Simulation summary

Formula; Space group; System; experiment; Method; Remark; Result
LiBa3Ta2O9; P-3m1; neutral B interstitial, 30-atom cell; -; r2SCAN meta-GGA; -; mean density of states in a window of roughly ±0.4 eV centred on E_F 0.118 states/eV per atom
Pt2NiCu5; Pbam; neutral Pt-on-Ni antisite defect, pure-element reservoirs, 32-atom supercell; -; SOGGA; doubtful: it includes the strain energy of another functional's geometry; defect formation enthalpy ΔH_f -0.20 eV
ZnWO4; P2/c; Ag substituting for Zn, 1 out of 4; -; r2SCAN+D3(BJ); -; "total magnetic moment per cell 1 μB; largest single-site spin moment (m_max) 0.494 μB"
CaRu4Sn6; I-42m; (001)-oriented surface, film thickness 14.7 Å; -; HSE06 hybrid DFT; -; theoretical VBM–CBM gap 0.00 eV
Ta3Si; I-4; (100) surface, 10.2 Å film; -; DFT (PBEsol); -; mean density of states in a window of roughly ±0.2 eV centred on E_F 0.767 states/eV per atom
ordered Zn0.75Hg0.25S0.75Te0.25; Amm2; -; -; HSE06 hybrid DFT; -; "a-axis lattice constant 4.047 angstrom; b-axis lattice constant 8.108 angstrom; cell length c 11.47 angstrom; ρ_calc 5.477 g/cc; average nearest-neighbor distance 2.406 angstrom; Te–neighbour distance averaged over the 4 closest atoms 2.611 angstrom"
Mg2AuAg; -; (110)-oriented film, thickness of about 9 Å, with substitution of the outermost Ag by Cd; -; PBEsol+SOC; doubtful: the k-mesh, or the interpolation on it, may be too coarse; vacuum work function 4.15 eV
CsRbBr2F2; I4mm; -; -; HSE06 hybrid DFT; -; ΔE_f -1.87 eV atom⁻¹
NbCrN; P4/nmm; In substituting for Cr, 1 in 8; -; DFT (PBEsol); -; energy of substitution 2.63 eV
Sc4RhAu2Ag; R-3m; (11-20)-oriented surface, film thickness 11.8 Å; -; r2SCAN meta-GGA; -; mean density of states in a window of roughly ±0.2 eV centred on E_F 0.726 states/eV per atom
Mg3PtGa3Ge2; P-62m; (10-10)-oriented surface, film thickness 11.7 Å; -; HSE06 hybrid DFT; -; theoretical VBM–CBM gap 0.00 eV
RuCo4Ni; Amm2; (010)-oriented surface, film thickness 6.3 Å; -; DFT (PBEsol); -; theoretical VBM–CBM gap 0.00 eV
BaAgIn6; P4/mmm; Pd substituting for Ag, 1 out of 4; -; DFT (PBEsol); -; mean density of states in a window of roughly ±0.4 eV centred on E_F 0.340 states/eV per atom
TaIr2Cu; I4/mmm; -; -; PET-MAD-S 1.6 (machine-learned potential); -; ΔE_f -0.50 eV atom⁻¹
TiTaSi; P4/nmm; -; -; DFT (PBEsol); -; minimum optical phonon frequency ω_min at the Γ point (imaginary modes negative) 94.12 cm-1
C14 Be2W; -; neutral Be vacancy defect (site 1 of 2), periodic cell with 36 atoms; -; rSCAN; -; mean density of states in a window of roughly ±0.4 eV centred on E_F 0.263 states/eV per atom
K3H2F; Immm; -; -; HSE06 hybrid DFT; -; theoretical VBM–CBM gap 4.86 eV
Cs2CaCl2I2; I4/mmm; -; -; PET-OMAD-S (machine-learned potential); -; volume per atom 39.2 Å3/atom
Mn8Co; I4/mmm; (110)-oriented surface, film thickness 10.4 Å; -; DFT (PBEsol); doubtful; "average nearest-neighbor distance 2.380 angstrom; extent of the slab's atomic coordinates along the surface normal 8.709 angstrom; minimum interatomic distance 2.365 angstrom"
MgPt3; Pm-3m; neutral Pt-on-Mg antisite, 32-atom cell; -; r2SCAN meta-GGA; -; "average outward displacement of the defect's nearest neighbors -0.006 angstrom; maximum displacement of a host atom from its unrelaxed position 0.008 angstrom"
CrTeBr; P-1; -; -; PBEsol+DMFT; -; "largest long-lived d-shell local moment in the paramagnetic state 3.586 μB; max. instantaneous d moment 3.766 μB"
ScBiSb2Se6; Cm; two-dimensional crystal, 1 ML; -; SG4; doubtful: it includes the strain energy of another functional's geometry; ΔE_f -0.62 eV atom⁻¹
PdPtGe; P31m; neutral Pd vacancy defect, periodic cell with 27 atoms; -; DFT (PBEsol); -; mean density of states in a window of roughly ±0.4 eV centred on E_F 0.241 states/eV per atom
Sc2Ir3Ga; P-3m1; (10-10)-oriented surface, film thickness 11.5 Å; -; rev-vdW-DF2; -; vacuum work function 4.24 eV
Mg3Zr4; P63/m; (0001)-oriented surface, film thickness 9.9 Å; -; HSE03; -; mean density of states in a window of roughly ±0.2 eV centred on E_F 0.881 states/eV per atom
Ag2AlBS4; C2; -; -; r2SCAN meta-GGA; -; harmonic mean of the directional hole effective masses 0.913 m_0
Au5Ag2Al; Pbam; (100)-oriented surface, film thickness 5.6 Å; -; DFT (PBEsol); -; vacuum work function 4.66 eV
ordered Mg0.2Hg0.4Zn0.4Se; I-4m2; (100)-oriented surface, film thickness 8.3 Å; -; HISS; -; theoretical lowest direct band-gap energy E_dir 2.296 eV
cubic Hf3N4; -; Ti substituting for Hf, 1 out of 12; undoped Hf3N4 (I-43d): band gap 1.8 eV (at an unstated temperature, by x-ray absorption and emission); PBE0; -; "theoretical largest gap near E_F 2.400 eV; theoretical energy of the lowest unoccupied state relative to the highest occupied state 2.400 eV"
LiLuC2O6; R-3; Hg substituting for Li, 1 out of 4; -; PET-OMat-S (machine-learned potential); -; energy of substitution 4.93 eV
Sc2RhGa8; P4/mmm; neutral Ga vacancy defect (site 1 of 3), periodic cell with 33 atoms; -; DFT (PBEsol); doubtful: it relaxed to a cell whose proportions differ from the given one's by over 8%; mean density of states in a window of roughly ±0.4 eV centred on E_F 0.326 states/eV per atom
Zr6Co4AgAu; I4/mmm; -; -; HSE12s; doubtful: it includes the strain energy of another functional's geometry; enthalpy of mixing ΔH_mix from the P4/mmm end members Zr3Co2Au and Zr3Co2Ag 324.7 meV/atom